Benchmark for AgNCO (R-3)

Lattice constant a
- calculated, DFT-HSE06: 16.11 Å
- experiment: 15.427 Å (trigonal, single crystal, X-ray diffraction)
- experiment: 15.39 Å (diffraction)

Lattice constant c
- calculated, DFT-HSE06: 5.76 Å
- experiment: 5.726 Å (trigonal, single crystal, X-ray diffraction)
- experiment: 5.713 Å (diffraction)